Formula  Symmetry  System  Theory  Remark  Calculated widest band gap in the vicinity of the Fermi level [eV]  Calculated occupied-unoccupied gap [eV]  observed
NiCl2  P63mc  Al substituting for Ni, 1 in 18  MN15  doubtful  2.174  2.174  undoped NiCl2 (R-3m): band gap 4.7 eV (single crystal, 100 K, photoconductivity)